Calculated properties

| formula | space group | system | method | remark | calculated band gap [eV] | measured |
|---|---|---|---|---|---|---|
| rhombohedral Po3As2 | R-3m, rhombohedral | - | MVS | - | 0.0 | - |
| orthorhombic La2MgCN | Cmmm, orthorhombic | (1+1) SL | revTPSS | - | 0.0 | - |
| monoclinic GeSeS | Pc, monoclinic | (1+1) SL | r²SCAN-L | - | 1.9 | - |
| monoclinic ordered Si0.5Ge0.5SeS | P2_1, monoclinic | (2+2) SL | r²SCAN+D3(BJ) | - | 2.1 | - |
| cubic strontium titanium oxide | - | - | DD-r²SCANH | - | 3.6 | band gap = 3.2 eV (powder, photoelectrochemical photocurrent spectrum) |
| hexagonal TiS2 (titanium(IV) sulfide) | P6_3/mmc, hexagonal | - | r²SCAN+rVV10 | - | 0.0 | TiS2 (1T, P-3m1): band gap = 0.17 eV |
| Ta3Ni2 | I4/mmm | - | hybrid DFT (HSE06) | - | 0.0 | - |
| Zr3Cd | Pm-3n | - | revTPSS | - | 0.0 | - |
| hexagonal SnTe (tin monotelluride) | P6_3/mmc, hexagonal | - | hybrid DFT (HSE06) | - | 0.0 | SnTe (Fm-3m): band gap = 0.2 eV |
| Mg2PdAl | P63/mmc | - | DFT (r2SCAN) | - | 0.0 | - |
| monoclinic MoCa2SeO8 | P2/c, monoclinic | (2+2) SL | SG4 | - | 3.5 | - |
| D019 Ir3W | - | - | hybrid DFT (HSE06) | - | 0.0 | - |
| monoclinic CsAuCl4 (cesium tetrachloroaurate(III)) | C2/c, monoclinic | - | hybrid DFT (HSE06) | - | 3.4 | - |
| trigonal ordered Mo0.5W0.5Al5 | P312, trigonal | (1+1) SL | BLYP | - | 0.0 | - |
| orthorhombic FeN2 (iron pernitride) | Pnnm, orthorhombic | - | DFT (LDA) | - | 0.0 | - |
| VCrN | P-31m | 2 + 2 superlattice | TASK | - | 0.0 | - |
| tetragonal ordered TaMo0.5W0.5N | P4mm, tetragonal | (1+1) SL | PBEsol+DMFT | - | 0.0 | - |
| tetragonal CuCa2LiO4 | P4/mmm, tetragonal | - | DFT (r2SCAN) | doubtful: two programs disagree under PBEsol | 0.5 | - |
| tetragonal GaAlZnV | I-4m2, tetragonal | (1+1) SL | MS-PBEl | - | 0.0 | - |
| hexagonal Pd2Te | P6_3/mmc, hexagonal | - | hybrid DFT (HSE06) | - | 0.0 | - |
| Mo2SiP | Pmc21 | 1 + 1 superlattice | hybrid DFT (HSE06) | - | 0.0 | - |
| trigonal NbSeS | P3m1, trigonal | (3+3) SL | HSE12 | - | 0.0 | - |
| orthorhombic perovskite rubidium niobate | - | - | GW (G0W0 from r²SCAN) | - | 4.2 | - |
| AlB2-type niobium diboride | P6/mmm, hexagonal | - | PBEsol+DMFT | - | 0.0 | band gap = 0 eV (a metal, no gap) |